r²SCAN run on Sc4Zr5C6N2HF (R3m) finished: shear modulus = 132 GPa, Young's modulus = 319 GPa
r²SCAN run on MgInAlSiO6 (R3) finished: bulk modulus = 209 GPa
LDA run on La2Pt6Si (P4mm) finished: density = 15.19 g/cm³, energy above competing phases = 39 meV/atom, states at Fermi level = 0.34 per eV per atom
r²SCAN run on FePd2 (P-3m1) finished: magnetic moment = 1.27 μB/atom
HSE06 run on Mg3WO6 (R3) finished: calculated least direct gap = 5.11 eV, density = 5.58 g/cm³, energy above competing phases = 18 meV/atom
r2SCAN+rVV10 run on Ca2GeSiN4 (I-4) finished: formation energy = -1.18 eV/atom
PBEsol, at the ground state's structure run on Y3Sc2Al3O12 garnet finished: estimated depth of Ce³⁺'s 5d level below the conduction band = 0.60 eV
r²SCAN run on Ni3Mn2Mo3N8 (Cm) finished: volume = 9.4 Å³/atom
r²SCAN run on Ti4WB2HTe (001) (I4/mcm) finished: surface energy = 1.09 J/m2
optB86b-vdW run on Bi5InO6(NO3)4F2 (P2) finished: magnetic moment = 0.00 μB/atom
r²SCAN run on RbCeSnSe4 (P4/nbm) finished: density = 4.83 g/cm³, energy above competing phases = 65 meV/atom, cohesive energy = 3.88 eV/atom
GGA-PBEsol run on Y5Ru3 (P6_3/mcm) finished: volume = 22.3 Å³/atom
r2SCAN+rVV10 run on CsAuTe (R-3) finished: volume = 42.2 Å³/atom [experimental value: CsAuTe (Pmma): volume = 39.55 Å³/atom (diffraction)]
r²SCAN run on Bi3RuNb12O36 (Pm) finished: volume = 12.7 Å³/atom
the study of doping limits (r2SCAN, against HSE06's band edges) run on BaMgPF (P4/nmm) finished: p-type doping limit above the valence-band top = 0.47 eV, n-type doping limit below the conduction-band bottom = -0.30 eV, higher doping limit = 0.47 eV
r2SCAN+rVV10 run on NaLiCd2Al2F12 (P312) finished: shear modulus = 34 GPa, Young's modulus = 91 GPa
r²SCAN run on KNi2CoO4 (Cmmm), (021) surface finished: adsorption energy of whole H2 in r2SCAN = -0.08 eV
HSE06 run on Ba2Sr2HfZr3O12 (P2_1) finished: calculated band gap with spin-orbit coupling = 5.04 eV
r2SCAN+rVV10 run on Cs2Ga2Te5 (C2/c) finished: shear modulus = 7 GPa, Young's modulus = 18 GPa
r²SCAN run on BaHfTi3N5 (010) (Cmcm) finished: work function = 1.79 eV
r²SCAN run on ZnGaAlTiN4 (Pc) finished: bulk modulus = 188 GPa
r2SCAN+rVV10 run on monoclinic GaAlO3 (remark: with most of the surface rearranged) finished: mean surface energy of the equilibrium shape = 1.24 J/m², share of the equilibrium shape on its main form of face = 49 %, flatness of the equilibrium shape = 1.23, elongation of the equilibrium shape = 1.14, sphericity of the equilibrium shape = 0.83, formation energy of a 5 nm particle = -2.643 eV per atom
r2SCAN0 run on AuAl7F24 (I4/m) finished: volume = 11.8 Å³/atom
r2SCAN+rVV10 run on monoclinic Sr2SiO4 finished: shear modulus = 52 GPa, Young's modulus = 131 GPa